Simulation summary

WTi3Si4 (space group Pmm2) / PET-MAD-S 1.6 (machine-learned potential) / formation energy: -0.35 eV/atom
WSeTe, sheet, -1% uniaxial strain in its plane, at right angles to a shortest lattice vector / HSE06 / ionization potential: 5.12 eV
AlBaLaO₄ (space group #107) / r2SCAN / formation energy: -3.40 eV/atom
Al₅InSb₆ (space group #157) / MACE-MPA-0+D3(BJ) (machine-learned potential) / formation energy: -0.08 eV/atom
3C-CSi, biaxial ε∥ = +1%, (001) plane / PBEsol / calculated band gap: 1.07 eV [experimental value: unstrained CSi (cubic, F-43m): band gap 2.39 eV (300 K)]
Se₃SnTeZr, 2D form, under an in-plane biaxial strain of +1.5% / PBEsol / mean distance to the nearest neighbour: 2.700 Å / height between the outermost atoms: 3.435 Å / shortest distance from Sn to its first shell of neighbours: 2.729 Å / longest distance from Sn to its first shell of neighbours: 2.998 Å
Pt3Al (space group I4/mcm) / PET-OMat-S (machine-learned potential) / energy relative to the P4/mbm structure: 2.99 meV/atom
MoSi₄Zr (space group #3), [001] axis strained uniaxially by -1.6% / PBE / density of states within about 0.4 eV of the Fermi level: 0.317 states/eV per atom / energy relative to the unstrained cell: 3.172 meV/atom / uniaxial stress, positive in tension: -4.234 GPa
ordered Ga₀.₆Al₀.₄N (space group #160), biaxial ε∥ = -0.75%, (0001) plane / r2SCAN / calculated smallest direct gap: 2.829 eV [experimental value: Ga0.6Al0.4N (alloy, wurtzite, P63mc): band gap 4.22 eV (film, 295 K, optical transmission)]
tetragonal Ruddlesden–Popper La₄Ni₃O₁₀, [001] axis strained uniaxially by +1.5% / PBEsol / calculated band gap: 0.00 eV
ordered PtSi₀.₂₅Ge₀.₇₅ (space group #6) / LDA+SOC / density of states within about 0.2 eV of the Fermi level: 0.266 states/eV per atom
LaLiMo₂O₈ (space group #82) / mBJ / electron effective mass: 2.60 m_e
SSeSn (space group #186) / LDA / density of states at the Fermi level: 0.377 states/eV per atom
Mo₂NbS₁₀Sn₂ (space group #164) / r2SCAN (remark: doubtful: it includes the strain energy of another functional's geometry) / formation energy: -0.64 eV/atom
Ge₂MgO₇Sr₂ melilite / r2SCAN / lattice constant a: 8.181 Å / lattice constant c: 5.325 Å / density: 4.256 g/cm³ / mean distance to the nearest neighbour: 1.903 Å
HfN₂Ta (space group #187) / PBEsol / lowest optical phonon at the zone centre (negative if imaginary): 121.0 cm⁻¹
Cl₃CuNa₂ (space group #164), at 3 gigapascals / WC / calculated smallest direct gap: 2.261 eV
CuSe (space group #186) / LDA / formation energy: -0.09 eV/atom [experimental value: CuSe (α, P63/mmc): formation enthalpy -39.5 kJ/mol (298.15 K, direct synthesis calorimetry)]
ordered In₀.₅Al₀.₅Sb (space group #115), biaxial ε∥ = -0.75%, (001) plane / PET-MAD-S 1.6 (machine-learned potential) / volume: 31.9 Å³/atom
ordered In₀.₅Al₁.₅O₃ (space group #146), biaxial ε∥ = +3%, (11-20) plane / PBEsol / lattice constant c: 13.72 Å / density: 4.916 g/cm³ / mean distance to the nearest neighbour: 1.907 Å / shortest distance from O to its first shell of neighbours: 1.863 Å / longest distance from O to its first shell of neighbours: 2.100 Å / strain normal to the (11-20) plane: -1.992 %
Bi₄IO₄P (space group #12) / LDA (remark: doubtful: it includes the strain energy of another functional's geometry) / formation energy: -1.12 eV/atom
Cu2ZrWO6 (space group R-3) / PBEsol / density: 7.403 g/cm³ / mean distance to the nearest neighbour: 1.961 Å / lattice constant a: 5.196 Å / lattice constant c: 14.34 Å / mean distance from the Cu site to its first shell of neighbours: 2.255 Å
rock-salt AgBr (space group Fm-3m), -1% biaxial strain in the (111) plane / PBEsol / volume: 22.7 Å³/atom [experimental value: unstrained AgBr (Fm-3m): volume 24.07 Å³/atom (diffraction)]
ordered Al₀.₅Ga₀.₅As (space group #115), in the AlGaP₂ lattice / PBE / mean distance to the nearest neighbour: 2.383 Å / mean distance from the As site to its 4 nearest neighbours: 2.384 Å